Q: What does PET-OMAD-S (machine-learned potential) give for Li2SrGa2 [I4/mmm]?
A: The ΔH_f is -0.3 eV/atom.

Q: What does DFT-PBE give for SnCd3Se2Te2 [C2/m]?
A: The mean atomic volume is 27 Å3/atom.

Q: What does GFN1-xTB (tight binding) give for wurtzite BeSe (+1.5% biaxial strain in the (0001) plane)?
A: The E_strain is 5.278 meV atom⁻¹ and the mean in-plane stress (negative in compression) is 3.224 GPa.

Q: What does DFT-r2SCAN give for Ba3CdV2O9 [P-3m1]?
A: The largest local spin magnetic moment μ_spin is 0.000 Bohr magnetons.

Q: What does r2SCAN+D3(BJ)-ATM give for NbWS4 [P-6m2]?
A: The mean atomic volume is 19 Å3/atom.

Task: estimate the DFT (LDA) result for CSi5 [P3m1].
Answer: ΔH_f 0.3 eV/atom

Task: estimate the DFT-HSE06 result for InCu7O4 [C2/m].
Answer: calculated bandgap 1.1 eV

Q: What does rSCAN give for B1 CsI?
A: The calculated direct gap E_g,dir is 4.473 eV.
Experimentally, CsI (B2 (CsCl type), Pm-3m) has a band gap of 6.4 eV (at zero pressure).

Task: estimate the DFT-r2SCAN result for InAl2N3 [Cmc21] (-1.5% uniaxial strain along [001]).
Answer: E_strain 2.032 meV atom⁻¹ and uniaxial tensile stress (negative in compression) -3.473 GPa

Q: What does GW (G0W0@PBE) give for ZnSiN2 [P3m1] (at 5 GPa)?
A: The calculated direct gap E_g,dir is 2.206 eV.

Q: What does WC give for HfTiW2Mo2 [Imm2] (+1% biaxial strain in the (001) plane)?
A: The density of states within about 0.2 eV of the Fermi energy is 0.498 states/eV per atom, the E_strain is 3.065 meV atom⁻¹ and the mean in-plane stress (negative in compression) is 2.773 GPa.

Task: estimate the PBE+U result for RbBa2V3O10 [P4/mmm].
Answer: total magnetic moment per atom 0.0 μB/atom

Task: estimate the PBE+D3(BJ) result for Hf2ZrS6 [P-3m1] (-2.25% biaxial strain in the (0001) plane, other dimensions held).
Answer: ⟨d_NN⟩ 2.525 Å, minimum first-shell distance around Hf 2.520 Å and maximum distance from Hf to its first-shell neighbors 2.520 Å

Q: What does SevenNet-l3i5 (machine-learned potential) give for Ba2Ir2N3F3 [Fmm2] (remark: doubtful: it relaxed to a cell whose proportions differ from the given one's by over 8%)?
A: The mean atomic volume is 22 Å3/atom.

Q: What does DFT-PBE give for ordered Hf0.25Zr0.75S2 [I-42m] (at 1 GPa)?
A: The m_h* (harmonic average over directions) is 0.453 m_e.

Task: estimate the revPBE+D3(BJ) result for zinc-blende GaAs.
Answer: bulk modulus K 71 GPa
Experimentally, it has a bulk modulus of 75.5 GPa (300 K, adiabatic).

Q: What does MS2 give for orthorhombic MnAl6?
A: The mean atomic volume is 15 Å3/atom.

Q: What does DFT-PBEsol give for a 2D slab of VS2 (on the lattice of VSe2)?
A: The workfunction is 5.6 eV.

Task: estimate the DFT-PBEsol result for Ba2SrTi3O9 [Cmmm] (-1.5% biaxial strain in the (001) plane).
Answer: maximum distance from O to its first-shell neighbors 1.996 Å and strain along the (001) plane normal 1.067 %

Task: estimate the DFT-r2SCAN result for CaHgF3 [R3c].
Answer: density of states within about 0.2 eV of the Fermi energy 0.452 states/eV per atom

Q: What does DFT-PBE give for TaWS4 [P-3m1] (+1.2% biaxial strain in the (0001) plane) (remark: doubtful)?
A: The density of states within about 0.4 eV of the Fermi energy is 0.322 states/eV per atom.

Q: What does DFT-PBEsol give for Ga4AlP5 [I-4m2]?
A: The m_h* (harmonic average over directions) is 0.222 m_e.

Q: What does DFT-PBE give for Zr7C3N4 [C2/m] (-0.8% biaxial strain in the (001) plane)?
A: The maximum distance from N to its first-shell neighbors is 2.345 Å and the strain along the (001) plane normal is 0.473 %.

Task: estimate the DFT (LDA) result for Sn3GeSi2N8 [Pm] (+2% biaxial strain in the (100) plane, other dimensions held).
Answer: electron effective mass m* 0.23 m_e

Task: estimate the DFT-PBE result for ordered GaP0.5Sb0.5 [R3m] (+0.5% biaxial strain in the (0001) plane).
Answer: strain along the (0001) plane normal -0.203 %

Q: What does DFT-PBEsol give for K5CuSb2 [R-3m] (-1.2% biaxial strain in the (0001) plane) (remark: doubtful)?
A: The ε_s is 14.

Q: What does DFT-PBE give for ordered GaP0.4As0.6 [R3m] (on the lattice of In5P2As3)?
A: The calculated bandgap is 0.0 eV.
In experiments on unstrained GaP0.4As0.6 (alloy, F-43m), the band gap is 1.91 eV (300 K).

Q: What does DFT-PBE give for ZB InAs (-2% biaxial strain in the (001) plane)?
A: The E_strain is 5.740 meV atom⁻¹ and the mean in-plane stress (negative in compression) is -1.488 GPa.

Q: What does MACE-MPA-0 (machine-learned potential) give for B6NP2As3 [P3m1] (remark: without LO-TO splitting)?
A: The highest phonon wavenumber at q = 0 (without LO–TO splitting) is 832 cm⁻¹.

Task: estimate the MACE-MPA-0 (machine-learned potential) result for TaWN2 [P-3m1].
Answer: ΔH_f -0.6 eV/atom

Q: What does DFT-PBEsol give for AlGaV2Se8 [C2] (-1.5% biaxial strain in the (001) plane)?
A: The unit-cell parameter a is 7.593 Å, the b-axis length is 10.00 Å, the c lattice constant is 7.791 Å, the crystal density is 4.660 g/cc, the ⟨d_NN⟩ is 2.297 Å and the minimum first-shell distance around Se is 2.274 Å.

Q: What does PBE+D3(BJ) give for B4 MgSe?
A: The bulk modulus K is 50 GPa.
In the lab, MgSe (Fm-3m) shows a bulk modulus of 62.8 GPa (powder, energy-dispersive X-ray diffraction under pressure).